ordered Cs0.4Na0.2Li0.4Br (P1), -1.5% uniaxial strain parallel to [100] by DFT-PBEsol -> cell volume per atom 32.4 Å^3/atom
Mn2RuAuSb2 (P-4m2), +1% uniaxial strain parallel to [110] by DFT (LDA) -> cell volume per atom 19.0 Å^3/atom
BaZnSb2 (P4/nmm), biaxially strained by +0.8% in the (001) plane by DFT-HSE06 -> cell volume per atom 30.6 Å^3/atom
ordered V3Ge0.5Sn0.5 (Pm-3), 6 GPa by PET-OMat-S (machine-learned potential) -> cell volume per atom 13.9 Å^3/atom
Ag12In3Sn (P4/mmm) by r2SCAN+D3(BJ) -> cell volume per atom 18.0 Å^3/atom
trirutile-type nickel tantalate by PET-OMat-S (machine-learned potential) -> cell volume per atom 11.7 Å^3/atom [measured: volume 11.33 Å³/atom (diffraction)]
Y2Pt2In (P4/mbm), biaxially strained by -1.5% in the (001) plane by DFT-r2SCAN -> cell volume per atom 21.7 Å^3/atom
Sc3Zn4Si4 (Immm) by DFT-r2SCAN -> cell volume per atom 16.3 Å^3/atom
indium(II) sulfide (InS) (P6_3/mmc) by DFT (LDA) -> cell volume per atom 25.0 Å^3/atom [measured: InS (Pnnm): volume 23.29 Å³/atom (diffraction)]
LuLiSn2 (P4/nmm) by DFT-r2SCAN -> cell volume per atom 22.7 Å^3/atom
Mg3RuPd2Ge3 (P-62m) by DFT-r2SCAN -> cell volume per atom 16.1 Å^3/atom
Ga5AlN3P3 (P3m1) by BEEF-vdW -> cell volume per atom 16.0 Å^3/atom
La10Ag8LiZn (I4/mmm) by SevenNet-0 (machine-learned potential) -> cell volume per atom 28.1 Å^3/atom
LaV2 (P6/mmm) by MS-PBEl (remark: not the ground state; doubtful) -> cell volume per atom 20.6 Å^3/atom
Ti3Sn (Pm-3m) by SevenNet-0 (machine-learned potential) -> cell volume per atom 18.1 Å^3/atom
tetragonal TiIr by r2SCAN+rVV10 -> cell volume per atom 14.8 Å^3/atom [measured: volume 15.21 Å³/atom (diffraction)]
Y6Ir4AgAu (I4/mmm) by MACE-MPA-0 (machine-learned potential) -> cell volume per atom 21.5 Å^3/atom
Ga2B2As3Sb (P3m1), biaxially strained by -2% in the (10-10) plane by DFT-PBEsol -> cell volume per atom 18.6 Å^3/atom
CuAl3As2S2 (P-4m2) by DFT-r2SCAN -> cell volume per atom 20.5 Å^3/atom
PdNi2In (P4/mmm) by DFT-r2SCAN -> cell volume per atom 13.9 Å^3/atom
ordered Zr0.5Ti1.5B (P-1) by DFT-PBEsol -> cell volume per atom 13.6 Å^3/atom
LiCdBN2 (I-4m2) by DFT-r2SCAN -> cell volume per atom 14.7 Å^3/atom
TiV2W (Immm) by DFT-HSE06 -> cell volume per atom 14.7 Å^3/atom
Sr2Pt (R-3m) by DFT-r2SCAN -> cell volume per atom 38.9 Å^3/atom
ordered Mg0.2Cd0.4Hg0.4S (R3m), 2 GPa by PET-OMat-S (machine-learned potential) -> cell volume per atom 24.9 Å^3/atom
HfZrMo4O16 (Pm), +1.6% biaxial strain in the (001) plane by DFT-PBEsol -> cell volume per atom 18.3 Å^3/atom
SrPb2SnTe3S (Pm), -2% uniaxial strain along [100] by DFT-HSE06 -> cell volume per atom 33.3 Å^3/atom
TaCuAgAl (F-43m) by DFT (LDA) -> cell volume per atom 14.9 Å^3/atom
TaNbNiAl (F-43m) by rMS-RPBEl -> cell volume per atom 15.4 Å^3/atom
CaPb4Te5 (I4/m) by DFT-PBEsol -> cell volume per atom 33.1 Å^3/atom
Ta2WCo9 (R3m), biaxially strained by +1.5% in the (10-10) plane by DFT-PBEsol -> cell volume per atom 11.6 Å^3/atom
Mn4Pd8MgGaBi2 (C2/m) by DFT-PBEsol -> cell volume per atom 15.9 Å^3/atom